Simulation summary

orthorhombic AsF3 (space group Pna2_1), P = 1.5 GPa by r²SCAN+D3(BJ) → lattice parameter a 6.587 Å, lattice constant b 4.922 Å, c lattice constant 7.020 Å, density 3.850 g/cm3, nearest-neighbor distance averaged over all atoms 1.750 Å, minimum first-shell distance around As 1.747 Å
trigonal CsAgPtF6 (space group P312) by LDA → formation energy per atom -1.83 eV per atom
trigonal Cr6O (space group P-31m) by r2SCAN → lowest ω_opt(Γ) (< 0 if imaginary) 81.08 cm-1
Ta8Ni3C (space group P422) by PBEsol (remark: without LO-TO splitting) → ω_max(Γ) 356 cm-1
hexagonal La2Cu2SbP (space group P-6m2) by PET-OMat-S (machine-learned potential) → formation energy per atom -0.86 eV per atom
tetragonal Mg5STe4 (space group I-4m2) by PBEsol → lowest ω_opt(Γ) (< 0 if imaginary) 37.47 cm-1, mean high-frequency relative permittivity 5.467, average lattice thermal conductivity at 300 K 5.343 W/(m K), lattice thermal conductivity perpendicular to the c axis at 300 K 6.143 W/(m K), isotopically pure lattice thermal conductivity κ_pure at 300 K, averaged over x, y and z 5.484 W/(m K), long-wavelength index of refraction (isotropic average) 2.338
orthorhombic RbAu2PS4 (space group I222) by HSE06 → density 4.787 g/cm3, nearest-neighbor distance averaged over all atoms 2.321 Å, lattice parameter a 6.122 Å, lattice constant b 8.279 Å, c lattice constant 8.742 Å, S-site bond length averaged over the 2 nearest neighbours 2.197 Å
orthorhombic HgSnBiAs (space group I2_12_12_1) by PET-OMat-S (machine-learned potential) → formation energy per atom 0.09 eV per atom
SrPd2SiAs (space group I4mm) by LDA → mean density of states in a window of roughly ±0.2 eV centred on EF 0.465 states/eV per atom
tetragonal Rb2ZnO2 (space group I4/mmm) by LDA → volume per atom 21.1 Å³ per atom [measured: Rb2ZnO2 (P21/c): volume = 21.15 Å³/atom (diffraction)]
InVO4-III by GLLB-SC → calculated direct band gap 4.974 eV
monoclinic Zn6Te5S (space group Cm), ε_biax = +1% in the (001) plane by rVV10 → elastic strain energy 1.559 meV per atom, average of the two in-plane principal stresses (tension taken as positive) 0.886 GPa